The (01-12) surface plane of Ga2InIr3 [P-3m1, #164] was studied in r2SCAN meta-GGA, where its surface energy σ equals 1.08 J/m².
Within r2SCAN meta-GGA, perovskite SnCdO3 is found to have a formation energy from the elements of -1.63 eV/atom.
Mo4Y2O15 [P2_1/c, #14] was studied in HSE06 hybrid DFT, where its calculated direct gap Eg^dir equals 5.04 eV, its theoretical density equals 3.91 g cm⁻³ and its energy above the convex hull of competing phases equals 14 meV atom⁻¹.
Within r2SCAN meta-GGA, stannite-type InZn2CuSe4 (remark: no self-trapped carrier was found) is found to have a self-trapping energy EST of a hole of 0.00 eV.
Within r2SCAN meta-GGA, Ni2NaSe2 [P-3m1, #164] is found to have a G of 23 GPa and a Young modulus of 56 GPa.
Within r²SCANh, Ta15Sr8PO48 [P1, #1] is found to have a formation energy from the elements of -3.24 eV/atom.
monoclinic VLiO3 [C2/c, #15] was studied in HSE06 hybrid DFT, where its calculated band-gap energy equals 4.65 eV. Measurements on it find a band gap of 3.1 eV (powder, 295 K, diffuse reflectance).
The (10-10) surface plane of Pt2Sr3 [R-3, #148] was studied in r²SCAN+rVV10, where its vacuum work function equals 2.81 eV.
AuCu3-type In3Sc was studied in r2SCAN meta-GGA, where its formation energy from the elements equals -0.40 eV/atom.
Zn3TeSe2 [Cc] was studied in r²SCAN+rVV10, where its G equals 28 GPa and its Young modulus equals 73 GPa.
Within r2SCAN meta-GGA, ZrHf24Si7O64 [P-42m, #111] is found to have a volume per atom of 10.6 Å³/atom.
Y3AsN2 [P63/mmc] (no spin) was studied in r2SCAN meta-GGA, where its formation energy from the elements equals -1.70 eV/atom.
Within r2SCAN meta-GGA, the (100) surface plane of SnHgAg2Te2Se2 [C2, #5] (remark: on (100), next to Ag and Se) is found to have a dissociative adsorption barrier of gas-phase H2 (r2SCAN) of 1.635 eV and a H2 dissociation TS energy (r2SCAN) of 1.64 eV.
The (010) surface plane of MoV2Ti [Immm, #71] was studied in r2SCAN meta-GGA, where its surface energy σ equals 2.31 J/m².
Within r²SCANh, In32O47Se [C2, #5] is found to have a formation energy from the elements of -1.78 eV/atom.
Within r2SCAN meta-GGA, CrRuP [Pnma] is found to have a G of 111 GPa and a Young modulus of 279 GPa.